DFT results

Compound	Symmetry	Case	experimental value	Theory	Calculated band gap [eV]
PbSiP2	R3m, No. 160	+1.6% (0001) biaxial strain	-	GW (G₀W₀@PBE)	0.76
cubic dilithium sulfide	-	-	-	GW (G₀W₀@PBEsol)	5.04
AlBAs2	I2_12_12_1, No. 24	-2% strain applied along the [001] axis	-	HSE06@PBE	1.33
CuIn4AuSn4	C2, No. 5	+1.5% (001) biaxial strain, out-of-plane dimension fixed	-	PBEsol	0.00
cubic barium dichloride	-	-0.75% strain applied along the [001] axis	-	GW (G₀W₀@PBE)	7.66
ruthenium tribromide (RuBr3)	P6_3/mcm, No. 193	-	-	optB88-vdW	0.00
Ge4S2SeTe	Pm	-	-	GW (G₀W₀@PBE)	0.88
SiWO5	Pm, No. 6	-	-	HSE06	4.00
ZrTiSnSe6	-	two-dimensional structure	-	HSE06	0.82
HfZrS4	P-4m2	-	-	HSE06@PBE	1.83
ilmenite-type lithium metaniobate	-	-	LiNbO3 (R3c): band gap = 4.0 eV (approximate)	HSE06@PBE	5.90
MgZn5O6	Cm, No. 8	-	-	HSE06@PBE	2.82
Fe7Ge4	P-6m2, No. 187	-	-	AM05	0.00
yttrium monoaluminate (YAlO3)	Imma, No. 74	-2.25% axial strain along [100] at fixed cross-section	-	PBEsol	4.36
RhCo3Ni4Al8	P4/mmm, No. 123	-	-	PBE	0.00
Cd3Zn5	Pmm2, No. 25	-	-	PBE+D3(BJ)	0.00
Ge4SSe3	Pm, No. 6	+1.2% (001) biaxial strain	GeS0.25Se0.75 (alloy, Pnma): band gap = 1.27 eV (nanostructure, diffuse reflectance)	HSE06@PBE	1.46
titanium(IV) oxide (TiO2)	P1, No. 1	-	TiO2 (phase not stated): band gap = 3.2 eV (pure)	r2SCAN	4.24
CoPd3B2	Fmm2, No. 42	at the lattice parameters of CoNi3B2	-	PBEsol	0.00
TlGaSeTe	Fmmm, No. 69	+2% strain applied along the [100] axis	-	HSE06@PBE	0.90
Sr3ZrTi2O9	P-3m1, No. 164	+2.25% shear deformation between [11-20] and [0001]	-	optB88-vdW	2.19
YNbO4	P-4m2	at 12 GPa	YNbO4 (C2/c) at ambient pressure: band gap = 4.1 eV (powder, absorption edge and luminescence excitation)	PBE	1.67
dibismuth tritelluride (Bi2Te3)	-	two-dimensional structure	-	r2SCAN	1.25
α-gallium sesquioxide	R-3c, No. 167	-	band gap = 5.1 eV (α, corundum)	HSE06@PBE	4.41